Calculated properties

Sb2B3N5 in No. 160 / DFT-PBEsol / cell parameter a 2.838 Å / c-axis lattice parameter 40.62 Å / D_calc 6.083 g/cm^3 / mean nearest-neighbour distance 1.723 Å / min. Sb–1NN distance 2.100 Å / largest Sb–ligand distance in the first coordination shell 2.383 Å
titanium nickel silicide Ti3NiSi4 in No. 6, +1% (001) biaxial strain / DFT-PBEsol / cell parameter a 4.990 Å / lattice parameter b 3.907 Å / c-axis lattice parameter 5.819 Å / D_calc 4.745 g/cm^3 / mean nearest-neighbour distance 2.439 Å / min. Ti–1NN distance 2.507 Å
orthorhombic PtSi in Pnma / DFT-PBEsol / cell parameter a 5.591 Å / lattice parameter b 3.608 Å / c-axis lattice parameter 5.928 Å / D_calc 12.40 g/cm^3 / mean nearest-neighbour distance 2.426 Å / min. Pt–1NN distance 2.426 Å [lab value: a = 5.61, b = 3.6, c = 5.95 Å (powder, X-ray diffraction, on the paper's own axes), density 12.4 g/cm³ (300 K)]
ordered Al0.8Ga0.2N in No. 160 / DFT-PBEsol / cell parameter a 3.113 Å / c-axis lattice parameter 38.12 Å / D_calc 3.858 g/cm^3 / mean nearest-neighbour distance 1.898 Å
titanium niobium vanadium nitride Ti2NbVN4 in No. 47, -1% (001) biaxial strain / DFT (r2SCAN) / cell parameter a 2.971 Å / lattice parameter b 4.226 Å / c-axis lattice parameter 6.067 Å / D_calc 6.443 g/cm^3 / mean nearest-neighbour distance 2.085 Å / min. N–1NN distance 2.070 Å
Ir3Ni3Cd8 in C2/m, +0.8% biaxial strain in the (010) plane / DFT-PBE / cell parameter a 9.536 Å / lattice parameter b 4.302 Å / c-axis lattice parameter 12.90 Å / D_calc 10.93 g/cm^3 / mean nearest-neighbour distance 2.676 Å / min. Ni–1NN distance 2.541 Å
Zr3Ti4N7 in R3m, +3% uniaxial strain along [0001] / DFT-PBE / cell parameter a 3.093 Å / c-axis lattice parameter 54.93 Å / D_calc 6.164 g/cm^3 / mean nearest-neighbour distance 2.195 Å / min. Zr–1NN distance 2.275 Å / largest Zr–ligand distance in the first coordination shell 2.285 Å
Ca2AsH in No. 187, under an applied pressure of 6 GPa / DFT (r2SCAN) / cell parameter a 4.632 Å / c-axis lattice parameter 5.411 Å / D_calc 2.578 g/cm^3 / mean nearest-neighbour distance 2.674 Å / average distance from the As site to its 5 nearest neighbors 2.687 Å
rock-salt LaSe in Fm-3m / DFT-PBEsol / cell parameter a 6.019 Å / D_calc 6.637 g/cm^3 / mean nearest-neighbour distance 3.009 Å [lab value: a = 6.063 Å (X-ray diffraction)]
AgZr2 in Cmmm / DFT-PBE / cell parameter a 4.343 Å / lattice parameter b 13.28 Å / c-axis lattice parameter 4.370 Å / D_calc 7.654 g/cm^3 / mean nearest-neighbour distance 3.031 Å / minimum Ag–neighbor distance d_min 2.985 Å
WVS2Se2 in No. 156, under an applied pressure of 1.5 GPa / PBE+D3(BJ) / cell parameter a 3.199 Å / c-axis lattice parameter 12.02 Å / D_calc 7.121 g/cm^3 / mean nearest-neighbour distance 2.412 Å / average distance from the W site to its 6 nearest neighbors 2.465 Å
ordered Cd2P3I0.5Cl0.5 in No. 5, +0.8% (010) biaxial strain / DFT (r2SCAN) / cell parameter a 8.257 Å / lattice parameter b 9.165 Å / c-axis lattice parameter 7.627 Å / D_calc 4.662 g/cm^3 / mean nearest-neighbour distance 2.436 Å / min. P–1NN distance 2.188 Å
ordered Hf0.5Ti0.5TaO4 in No. 6, under an applied pressure of 8 GPa / DFT (r2SCAN) / cell parameter a 4.740 Å / lattice parameter b 3.033 Å / c-axis lattice parameter 9.475 Å / D_calc 8.730 g/cm^3 / mean nearest-neighbour distance 1.977 Å
ordered ScGa0.5Al0.5S3 in No. 146, uniaxial [0001] strain of +1% / DFT-PBEsol / cell parameter a 6.275 Å / c-axis lattice parameter 16.95 Å / D_calc 3.266 g/cm^3 / mean nearest-neighbour distance 2.410 Å / min. Ga–1NN distance 2.382 Å / largest Ga–ligand distance in the first coordination shell 2.636 Å
intermetallic ScAg2 in No. 139 / DFT-PBEsol / cell parameter a 3.503 Å / c-axis lattice parameter 8.805 Å / D_calc 8.014 g/cm^3 / mean nearest-neighbour distance 2.878 Å [lab value: a = 3.519, c = 8.992 Å (MoSi2 type)]
Ti6CN5 in No. 10 / DFT-PBEsol / cell parameter a 5.173 Å / lattice parameter b 2.982 Å / c-axis lattice parameter 7.311 Å / D_calc 5.436 g/cm^3 / mean nearest-neighbour distance 2.103 Å / conventional-cell β 90.03 °
Ga2AlSbAs2 in Cm, -1% biaxial strain in the (001) plane / DFT (r2SCAN) / cell parameter a 13.53 Å / lattice parameter b 4.082 Å / c-axis lattice parameter 5.860 Å / D_calc 4.961 g/cm^3 / mean nearest-neighbour distance 2.476 Å / min. Al–1NN distance 2.446 Å
Hf3V3Al6C10 in P-3m1 / DFT-PBEsol / cell parameter a 3.263 Å / c-axis lattice parameter 25.96 Å / D_calc 6.729 g/cm^3 / mean nearest-neighbour distance 2.067 Å
CaMnN2 in P63/mmc, no spin / DFT-PBE / cell parameter a 3.023 Å / c-axis lattice parameter 10.51 Å / D_calc 4.911 g/cm^3 / mean nearest-neighbour distance 2.109 Å
Zr3Si3N8 in No. 146, uniaxial [0001] strain of +0.8% / DFT-PBE / cell parameter a 9.276 Å / c-axis lattice parameter 6.801 Å / D_calc 4.620 g/cm^3 / mean nearest-neighbour distance 1.816 Å / min. N–1NN distance 1.714 Å / largest N–ligand distance in the first coordination shell 1.984 Å
hafnium titanium oxide HfTi2O6 in No. 5 / DFT-PBE / cell parameter a 10.35 Å / lattice parameter b 5.792 Å / c-axis lattice parameter 6.458 Å / D_calc 3.177 g/cm^3 / mean nearest-neighbour distance 1.834 Å / conventional-cell β 90.63 °
cubic zirconium oxide, under an applied pressure of 6 GPa / DFT-PBE / cell parameter a 5.077 Å / D_calc 6.254 g/cm^3 / mean nearest-neighbour distance 2.198 Å / min. Zr–1NN distance 2.198 Å / largest Zr–ligand distance in the first coordination shell 2.198 Å / volume strain εV -2.389 % [lab value: ZrO2 (cubic, Fm-3m) at ambient pressure: a = 5.065 Å, density 5.89 g/cm³ (single crystal)]
MnCoPt6 in P4/mmm / DFT (r2SCAN) / cell parameter a 3.886 Å / c-axis lattice parameter 7.828 Å / D_calc 18.04 g/cm^3 / mean nearest-neighbour distance 2.740 Å
MoSnS4 in Cmmm, at 3 GPa / DFT (r2SCAN) / cell parameter a 7.934 Å / lattice parameter b 8.041 Å / c-axis lattice parameter 3.860 Å / D_calc 4.625 g/cm^3 / mean nearest-neighbour distance 2.402 Å / min. S–1NN distance 2.357 Å
NaCl-type calcium monoselenide / DFT-PBE / cell parameter a 5.958 Å / D_calc 3.739 g/cm^3 / mean nearest-neighbour distance 2.979 Å [lab value: a = 5.92 Å (cF8), density 3.82 g/cm³]
MoSeTe in No. 164, -3.6% (0001) biaxial strain / PBE+D3(BJ) / cell parameter a 3.264 Å / c-axis lattice parameter 13.44 Å / D_calc 8.101 g/cm^3 / mean nearest-neighbour distance 2.576 Å / min. Mo–1NN distance 2.516 Å / largest Mo–ligand distance in the first coordination shell 2.695 Å
GeSiO4 in P-6m2 / DFT (LDA) / cell parameter a 5.394 Å / c-axis lattice parameter 8.804 Å / D_calc 2.466 g/cm^3 / mean nearest-neighbour distance 1.624 Å
BiIn2SbTe6, atomically thin sheet / DFT-PBE / cell parameter a 4.335 Å / lattice parameter b 7.475 Å / mean nearest-neighbour distance 2.997 Å / thickness t measured between outermost atomic centres 7.317 Å / min. Sb–1NN distance 2.964 Å / largest Sb–ligand distance in the first coordination shell 3.259 Å
intermetallic CaCdZn in No. 46 / DFT-PBE / cell parameter a 4.785 Å / lattice parameter b 8.019 Å / c-axis lattice parameter 7.547 Å / D_calc 4.997 g/cm^3 / mean nearest-neighbour distance 2.870 Å / min. Cd–1NN distance 2.768 Å
PbSrSn2O6 in I-42m / DFT-PBE / cell parameter a 5.750 Å / c-axis lattice parameter 8.369 Å / D_calc 7.540 g/cm^3 / mean nearest-neighbour distance 2.193 Å
titanium tantalum carbide TiTaC2 in No. 166 / DFT-PBEsol / cell parameter a 3.097 Å / c-axis lattice parameter 15.11 Å / D_calc 10.03 g/cm^3 / mean nearest-neighbour distance 2.181 Å / min. Ta–1NN distance 2.201 Å / largest Ta–ligand distance in the first coordination shell 2.201 Å
magnesium zinc oxide MgZn2O3 in No. 156, +1.2% (0001) biaxial strain / DFT-PBEsol / cell parameter a 3.294 Å / c-axis lattice parameter 15.31 Å / D_calc 4.689 g/cm^3 / mean nearest-neighbour distance 1.982 Å / min. O–1NN distance 1.971 Å / largest O–ligand distance in the first coordination shell 1.998 Å